Ti3VTe6 (R-3, rhombohedral)
functional: PET-OMat-S (machine-learned potential)
mean atomic volume: 25 Å3/atom

TiMnRhGe (F-43m, cubic)
functional: DFT (r2SCAN)
mean atomic volume: 13 Å3/atom

Pd6NiBi (P4/mmm, tetragonal), uniaxial strain ∥ [001]: +1%
functional: DFT (r2SCAN)
remark: doubtful
mean atomic volume: 16 Å3/atom

CaMg2Hf9O3 (P-3m1, trigonal)
functional: MACE-MPA-0 (machine-learned potential)
mean atomic volume: 18 Å3/atom

SiO2 (Ama2, orthorhombic), 4 GPa
functional: Vashishta (force field)
mean atomic volume: 13 Å3/atom
observed: SiO2 (P3121) at ambient pressure: volume = 12.56 Å³/atom (diffraction)

Mg3HfTi2Ag6 (Cmmm), +1% uniaxial strain along [100]
functional: DFT (r2SCAN)
mean atomic volume: 18 Å3/atom

Fe3PtPd2Ni2 (Amm2, orthorhombic), (010)-plane biaxial strain: -1%
functional: EAM (force field)
mean atomic volume: 13 Å3/atom

KOsBr6 (R-3m, rhombohedral), 1 GPa
functional: PET-OMat-S (machine-learned potential)
mean atomic volume: 34 Å3/atom

Sc5Ge3 (P63/mcm, hexagonal)
functional: DFT (PBEsol)
mean atomic volume: 20 Å3/atom

PdSi3P4 (I-42m)
functional: SG4
mean atomic volume: 18 Å3/atom

cubic SrVO3, uniaxial strain ∥ [110]: +0.5%
functional: CHGNet 0.3.0 (machine-learned potential)
mean atomic volume: 12 Å3/atom
observed: unstrained SrVO3 (Pm-3m): volume = 11.35 Å³/atom (diffraction)

HfAuGa (P-62m)
functional: DFT (PBEsol)
mean atomic volume: 18 Å3/atom

W3MoO12 (Pmm2), at 4 GPa
functional: CHGNet 0.3.0 (machine-learned potential)
mean atomic volume: 14 Å3/atom

ordered Mg0.5Cd0.25Zn0.25S (P3m1, trigonal), ordered P3m1 structure with 20% unlike-atom pairs
functional: PET-OMAD-S (machine-learned potential)
mean atomic volume: 22 Å3/atom

Mg2ScWO6 (R3), R3 order with 12% unlike pairs
functional: PET-OMat-S (machine-learned potential)
mean atomic volume: 12 Å3/atom

Pt3Cu5 (I-4m2, tetragonal)
functional: BEEF-vdW
mean atomic volume: 14 Å3/atom